Measurements on GaN (P63mc) find a volume of 11.52 Å³/atom (diffraction). Within r2SCAN+D3(BJ), zincblende gallium(III) nitride is found to have a volume of 11.6 Å³/atom.

In the lab, SiZrO4 (I41/amd) at ambient pressure shows a band gap of 7.1 eV (estimate from synchrotron-excited luminescence spectra). SiZrO4 (space group Cmmm) (at 3 GPa) was studied in GW (G₀W₀@PBE), where its theoretical band gap equals 3.29 eV.

Experiment gives Pt5Se4 (P21/c) a volume of 18.35 Å³/atom (diffraction). Within r2SCAN, Pt5Se4 (space group P21/c) is found to have a volume of 18.8 Å³/atom.

Within PET-OMAD-S (machine-learned potential), SnGe6SeTe6 (space group Cm) is found to have a volume of 26.2 Å³/atom.

Experimentally, unstrained SiC (4H, P63mc) has an electron mass of 0.36 m_e (300 K). 4H-carborundum (-1.5% biaxial strain in the (0001) plane) was studied in TASK, where its electron effective mass equals 0.32 m_e.

Within PBEsol, a 2D slab of WReS2Se2 is found to have a mean distance to the nearest neighbour of 2.425 Å, a height between the outermost atoms of 3.434 Å, a lattice constant a of 3.150 Å, a lattice constant b of 5.550 Å and a mean distance from the W site to its 6 nearest neighbours of 2.477 Å.

When VC (Fm-3m) is measured, the shear modulus is 163 GPa (polycrystal, 298 K) and the Young's modulus is 422 GPa. Within PBE, rock-salt VC (space group Fm-3m) is found to have a density of states within about 0.2 eV of the Fermi level of 0.577 states/eV per atom, a mean Fermi velocity of 4.592 10⁵ m/s, a shear modulus (Hill average) of 210.8 GPa, a Young's modulus (Hill average) of 513.8 GPa, an elastic constant C11 of 643.7 GPa and an elastic constant C12 of 135.0 GPa.

Within PBEsol, CdSbSnBr (space group Pmmn) (+0.75% uniaxial strain along [010]) is found to have a volume of 27.4 Å³/atom.

ordered Ta0.75Nb0.25C (space group P-6m2) was studied in MACE-MPA-0 (machine-learned potential), where its bulk modulus equals 298 GPa.

InPt2 (space group Fd-3m) was studied in PET-OMAD-S (machine-learned potential), where its shear modulus (Hill average) equals 35.25 GPa, its Young's modulus (Hill average) equals 98.70 GPa, its elastic constant C11 equals 185.3 GPa, its elastic constant C12 equals 154.2 GPa, its elastic constant C44 equals 60.42 GPa and its Poisson's ratio (Hill average) equals 0.400.

Within PBE, RuGe (space group P63/mmc) (started as wurtzite) is found to have an energy relative to the P213 structure of 513.1 meV/atom.

ScAu2NiO4 (space group P-3m1) was studied in WC (remark: not the ground state), where its density of states within about 0.2 eV of the Fermi level equals 0.307 states/eV per atom, its spin polarisation near the Fermi level equals 84.47 % and its largest spin moment on one atom equals 0.873 μB.

Within rSCAN, Fe7CoPdNi5 (space group P4mm) is found to have a theoretical band gap of 0.00 eV.

HfNiGe (space group P4/nmm) was studied in PBE, where its volume equals 15.7 Å³/atom.

Nb2AsP (space group Imm2) (-1% uniaxial strain along [100]) was studied in MACE-MPA-0 (machine-learned potential), where its volume equals 16.4 Å³/atom.

Li3VS4 (space group P-43m) was studied in PBEsol, where its Poisson's ratio (Hill average) equals 0.287, its longitudinal speed of sound in a polycrystal equals 3.562 km/s, its transverse speed of sound in a polycrystal equals 1.946 km/s and its elastic Debye temperature equals 219.4 K.